Computed values

At the DFT (PBEsol) level, triclinic Ir2RhTe8 (space group No. 2) shows a volume of 23.9 Å³ per atom.

According to PET-MAD-S 1.6 (machine-learned potential), rhombohedral ordered ZnS0.5Se0.5 (space group No. 160) (at a pressure of 1.5 GPa) has a volume of 20.7 Å³ per atom.

At the HISS level, hexagonal Sc5Ge3 (space group No. 193) (+0.8% uniaxial deformation along [1-100]) shows a computed bandgap of 0.00 eV.

At the HSE06 hybrid DFT level, trigonal HfPtS3Te (space group No. 156) (+3% uniaxial deformation along [0001]) shows an absorption edge at α = 10 μm⁻¹ of 1.762 eV, a reflectivity at 589 nm of 40.38 %, a RI at 589 nm of 3.705, a 589 nm extinction coefficient of 1.649, a RI at 193 nm of 2.521 and a 193 nm extinction coefficient of 1.919.

According to r2SCAN meta-GGA, orthorhombic Hf3InP (space group No. 63) has a maximum distance from Hf to its first-shell neighbors of 2.503 Å.

At the r2SCAN meta-GGA level, trigonal RbPtO6I (space group No. 163) shows an energy relative to the P312 ordering of 0.004 meV per atom.

At the DFT (PBEsol) level, tetragonal Mn2AlZn (space group No. 123) shows a bulk modulus B_0 of 136 GPa.

At the rMS-RPBEl level, tetragonal CdSn4Se5 (space group No. 87) ((001)-plane biaxial strain: -1.5%) (remark: doubtful: the cells may differ in a second way, such as a distortion that only some of them made, so their differences needn't come from the stated change) shows an energy relative to the unstrained structure of 4.033 meV per atom and a half-trace of the in-plane stress tensor (compression negative) of -1.899 GPa.

At the DFT (PBEsol) level, trigonal SrPt2O6 (space group No. 162) shows a volume of 14.0 Å³ per atom.

At the r²SCAN+rVV10 level, trigonal GeSc4STe6 (space group No. 164) (remark: doubtful: the gap is so narrow that the bands may be inverted) shows an average electron effective mass of 0.80 m_e.

According to r2SCAN meta-GGA, trigonal GaAl5P5As (space group No. 156) ((0001) in-plane biaxial strain of -3.6%, no out-of-plane cell relaxation) has a directionally averaged hole effective mass (harmonic mean) of 0.396 m_e, an energy relative to the unstrained structure of 40.31 meV per atom and a half-trace of the in-plane stress tensor (compression negative) of -9.212 GPa.

According to PBEsol+SOC, tetragonal LaPdAl5 (space group No. 123) has a DOS within ~0.2 eV of E_F of 0.405 states/eV per atom.

According to r2SCAN meta-GGA, tetragonal LaPtGa3 (space group No. 107) has a formation energy from the elements of -0.93 eV/atom.

At the PET-OMAD-S (machine-learned potential) level, Au7Ge (space group Fm-3m) (remark: without LO-TO splitting) shows a highest phonon wavenumber at q = 0 (without LO–TO splitting) of 150 1/cm.

According to HSE06 hybrid DFT, tetragonal Tl2VSCl5 (space group No. 107) ((001)-plane biaxial strain: +1%) has a volume of 26.9 Å³ per atom.

At the r2SCAN meta-GGA level, tetragonal YCuC (space group No. 131) shows a calculated density of 5.763 g/cm^3, an average distance from each atom to its closest neighbor of 2.089 Å, an a-axis lattice constant of 3.745 Å, a c of 6.760 Å and a mean distance between the copper site and the 2 closest atoms of 1.872 Å.

According to r2SCAN meta-GGA, Ta2Se3 (space group P21/m) (+1.5% uniaxial strain along [100]) has an a-axis lattice constant of 6.711 Å, a b-axis length of 3.419 Å, a c of 9.271 Å, a calculated density of 9.681 g/cm^3, an average distance from each atom to its closest neighbor of 2.576 Å and a minimum distance from Se to its nearest neighbors of 2.520 Å. Experiment gives Ta2Se3 (P21/m) a = 6.495, b = 3.408, c = 9.206 Å (cell quoted from ICSD 42982, on the paper's own axes). Experiment gives unstrained Ta2Se3 (Mo2S3 type, P21/m) a density of 10.04 g/cm³ (X-ray density, X-ray diffraction).

According to DFT (PBEsol), monoclinic AgGe2Te3 (space group No. 12) (ordered, space group C2/m) has a formation energy from the elements of -0.08 eV/atom.

At the r2SCAN meta-GGA level, cubic GdGaO3 (space group No. 221) shows a median photon energy of the optical transitions of 8.403 eV, a Poisson's ratio (Hill) of 0.265, a polycrystalline longitudinal sound velocity of 6.672 km/s, a transverse elastic wave velocity in the polycrystal of 3.773 km/s and a Debye temperature Θ_D from the average sound velocity of 559.5 K.

According to r2SCAN meta-GGA, hexagonal YRu3AlSn (space group No. 191) has a DOS within ~0.4 eV of E_F of 1.019 states/eV per atom and an energy relative to the P-6m2 ordering of -1.296 meV per atom.

According to MACE-MPA-0 (machine-learned potential), Pd12Ag3Sn (space group P4/mmm) (remark: without LO-TO splitting) has a highest phonon wavenumber at q = 0 (without LO–TO splitting) of 183 1/cm.

According to AM05, trigonal Hf3B2N (space group No. 164) (-2.4% uniaxial deformation along [0001]) has a DOS within ~0.2 eV of E_F of 0.256 states/eV per atom.

At the MACE-MPA-0 (machine-learned potential) level, TiSn3S8 (space group R-3m) (+2% biaxial strain in the (11-20) plane) shows an energy relative to the unstrained structure of 5.189 meV per atom and a half-trace of the in-plane stress tensor (compression negative) of 1.717 GPa.

According to revTPSS, trigonal BaScIrO6 (space group No. 149) has a DOS within ~0.2 eV of E_F of 0.550 states/eV per atom, a DOS spin polarization near E_F of 93.58 % and a largest single-site spin moment (m_max) of 1.025 Bohr magnetons.

At the DFT (PBEsol) level, rhombohedral Sr3V2O8 (space group No. 166) (+0.75% uniaxial deformation along [1-100]) shows a volume of 13.9 Å³ per atom. As measured, unstrained Sr3V2O8 (R-3m) has a volume of 14.10 Å³/atom (diffraction).

According to SevenNet-l3i5 (machine-learned potential), ZrMn6GaSn5 (space group P-6m2) has a volume of 17.1 Å³ per atom.

At the r2SCAN meta-GGA level, tetragonal LaLi2Au3 (space group No. 123) (remark: doubtful: the cell isn't fully relaxed) shows a formation energy from the elements of -0.63 eV/atom.

According to SevenNet-l3i5 (machine-learned potential), orthorhombic Mg2TiSiN4 (space group No. 26) has a VRH shear modulus G of 68.20 GPa, an E_VRH of 176.6 GPa, a highest Gamma-point phonon wavenumber of the calculated cell of 840.6 1/cm, an energy relative to the Pmn21 ordering of -3.476 meV per atom, a Poisson's ratio (Hill) of 0.295 and a polycrystalline longitudinal sound velocity of 8.546 km/s.

According to r2SCAN meta-GGA, CuAu-ordered InGaP2 (space group P-4m2) has a directionally averaged hole effective mass (harmonic mean) of 0.201 m_e.

According to MACE-MPA-0 (machine-learned potential), monoclinic ScInO3 (space group No. 10) has a VRH shear modulus G of 12.95 GPa, an E_VRH of 35.79 GPa, a Poisson's ratio (Hill) of 0.382, a polycrystalline longitudinal sound velocity of 4.522 km/s, a transverse elastic wave velocity in the polycrystal of 1.978 km/s and a Debye temperature Θ_D from the average sound velocity of 241.6 K.

At the HSE06 hybrid DFT level, tetragonal Ni2OCl2 (space group No. 141) shows a computed bandgap of 2.92 eV.

According to MACE-MPA-0 (machine-learned potential), orthorhombic Mo3Ru3AgAl (space group No. 25) (remark: without LO-TO splitting) has a highest phonon wavenumber at q = 0 (without LO–TO splitting) of 299 1/cm.